Computed values

Mn<sub>4</sub>N (Pm-3m, #221), +3% isotropic strain within the (110) plane by r2SCAN meta-GGA (remark: doubtful) -> average volume per atom 13 Å3/atom; vs experiment: unstrained Mn4N (Pm-3m): volume = 11.57 Å³/atom (diffraction)
Ni<sub>2</sub>CuIn<sub>4</sub> (R-3m, #166), at the lattice parameters of Ni<sub>2</sub>AuIn<sub>4</sub> by r2SCAN meta-GGA -> bulk modulus K 67 GPa